DFT results

WMoPt<sub>4</sub> (space group P4/mmm, tetragonal), (110) facet, slab thickness = 7.8 Å / HSE06 hybrid DFT / calculated band gap: 0.00 eV
MgSc<sub>2</sub>Au<sub>4</sub>In (space group R-3m, rhombohedral), (11-20) facet, slab thickness = 9.4 Å / HSE06 hybrid DFT / calculated band gap: 0.00 eV
CaMgAg<sub>2</sub>Au<sub>3</sub> (space group C2, monoclinic) / HSE06 hybrid DFT / calculated band gap: 0.00 eV
germanium disulphide (space group Fdd2, orthorhombic) / HISS / calculated band gap: 4.12 eV [experiment: GeS2 (amorphous): optical gap = 3.07 eV]
Rb<sub>2</sub>NiSb<sub>2</sub> (space group Cmcm, orthorhombic), (100) facet, slab thickness = 11.0 Å / r²SCAN+rVV10 / calculated band gap: 0.00 eV
Ir<sub>2</sub>In<sub>3</sub> (space group P-3m1, trigonal), (0001) facet, slab thickness = 5.5 Å / HISS / calculated band gap: 0.00 eV
Mn<sub>2</sub>Cu<sub>2</sub>N (space group P4/mmm, tetragonal) / PBEsol+SOC / calculated band gap: 0.00 eV
La<sub>3</sub>Co (space group Pnma, orthorhombic), (100) facet, slab thickness = 6.9 Å / HSE06 hybrid DFT / calculated band gap: 0.00 eV [experiment: bulk La3Co (Pnma): band gap = 0 eV (a metal, no gap)]
Ti<sub>5</sub>Sn, film, in (100) orientation,, thickness ~8 Å, Hf replacing the outermost Ti atoms / r2SCAN meta-GGA / calculated band gap: 0.00 eV
kotulskite (palladium monotelluride), (10-10) facet, slab thickness = 10.8 Å / DFT-LDA / calculated band gap: 0.00 eV [experiment: bulk PdTe (P63/mmc): band gap = 0 eV (a metal, no gap)]
PtNiSi (space group P4/nmm) / r²SCAN+rVV10 / calculated band gap: 0.00 eV [experiment: PtNiSi (P-62m): band gap = 0 eV (metallic, no gap)]
SrMgSn (space group Pnma, orthorhombic), (100) facet, slab thickness = 16.2 Å / r2SCAN meta-GGA (remark: doubtful: the gap is so narrow that the bands may be crossed or inverted) / calculated band gap: 0.02 eV
lutetium sesquioxide (space group R-3c, rhombohedral), (0001) facet, slab thickness = 7.4 Å / HISS / calculated band gap: 4.21 eV [experiment: bulk Lu2O3 (cubic, Ia-3): band gap = 5.8 eV]
NbSn3S8 (space group C2/m), sheet, 2 layers / HSE06+D3(BJ) / calculated band gap: 0.00 eV
La6CO5 (space group C2/m), (010) surface, 5.5 Å film / DFT (PBEsol) / calculated band gap: 0.00 eV
Ni<sub>6</sub>AuZn<sub>5</sub> (space group P2/m, monoclinic) / HSE12 / calculated band gap: 0.00 eV